DFT results

## tetragonal Mg5NiIn in No. 123, +1.5% isotropic strain within the (001) plane
TPSS results
density of states within about 0.2 eV of the Fermi level: 0.401 states/eV per atom
mean in-plane stress, positive in tension: 0.876 GPa

## CoNi4 in I4/m, +1.5% shear strain between [110] and [001]
HISS results
density of states within about 0.2 eV of the Fermi level: 0.252 states/eV per atom
spin polarisation near the Fermi level: -22.44 %
largest spin moment on one atom: 2.226 μB

## orthorhombic TaRh2 in No. 63
DFT (PBEsol) results
density of states within about 0.2 eV of the Fermi level: 0.666 states/eV per atom

## L10 CoPt, +4.5% equibiaxial strain in (001), other strain components zero
DFT-LDA results
density of states within about 0.2 eV of the Fermi level: 1.331 states/eV per atom
mean Fermi velocity: 3.405 10⁵ m/s
spin polarisation near the Fermi level: -67.01 %
largest spin moment on one atom: 1.867 μB
magnetocrystalline anisotropy (positive for an easy axis): 0.298 meV/atom
magnetocrystalline anisotropy per volume (positive for an easy axis): 3.471 MJ/m³
observed: CoPt (P4/mmm): ordered moment = 1.7 μB (for Co, on a powder); unstrained CoPt (P4/mmm): magnetic anisotropy constant = 4.9 MJ/m³

## cubic CaLaAl4 in No. 216
DFT-LDA results
density of states within about 0.2 eV of the Fermi level: 0.651 states/eV per atom

## tetragonal Cs2WCl4I2 in No. 139
OFR2 results
density of states within about 0.2 eV of the Fermi level: 1.391 states/eV per atom

## tetragonal Ta5Pd2 in No. 139, +3.6% [100] uniaxial strain
MS1 results
density of states within about 0.2 eV of the Fermi level: 0.874 states/eV per atom

## hexagonal La2AuHgSi2 in No. 187
vdW-DF-cx results
density of states within about 0.2 eV of the Fermi level: 0.786 states/eV per atom

## tetragonal Mo6AlSi in No. 123
r2SCAN meta-GGA results
density of states within about 0.2 eV of the Fermi level: 0.755 states/eV per atom

## monoclinic Ca2IrGaO6 in No. 12, -0.75% isotropic strain within the (010) plane
DFT (PBEsol) results
density of states within about 0.2 eV of the Fermi level: 0.553 states/eV per atom
spin polarisation near the Fermi level: -33.14 %
largest spin moment on one atom: 0.855 μB
energy relative to the unstrained cell: 1.402 meV/atom
mean in-plane stress, positive in tension: -2.472 GPa

## orthorhombic Mo2Co2Al in No. 71
DFT (PBEsol) results
density of states within about 0.2 eV of the Fermi level: 1.016 states/eV per atom

## cubic VCd3 in No. 221, -1% [110] uniaxial strain
r2SCAN meta-GGA results
remark: not the ground state
density of states within about 0.2 eV of the Fermi level: 0.637 states/eV per atom
mean Fermi velocity: 4.904 10⁵ m/s
spin polarisation near the Fermi level: 23.62 %
largest spin moment on one atom: 2.706 μB
energy relative to the unstrained cell: 0.284 meV/atom
uniaxial stress, positive in tension: -0.664 GPa

## tetragonal Co5Al4Si in No. 123
DFT (PBEsol) results
density of states within about 0.2 eV of the Fermi level: 0.519 states/eV per atom
largest spin moment on one atom: 0.468 μB

## rhombohedral In2Al2P3Sb in No. 160, -1% isotropic strain within the (11-20) plane
r2SCAN meta-GGA results
density of states within about 0.2 eV of the Fermi level: 0.042 states/eV per atom
energy relative to the unstrained cell: 2.116 meV/atom
mean in-plane stress, positive in tension: -1.373 GPa

## hexagonal Zr6CuGa2 in No. 189
r2SCAN meta-GGA results
density of states within about 0.2 eV of the Fermi level: 1.056 states/eV per atom

## Bi-IV in No. 64, -1.5% isotropic strain within the (010) plane
HSEsol+SOC results
density of states within about 0.2 eV of the Fermi level: 0.462 states/eV per atom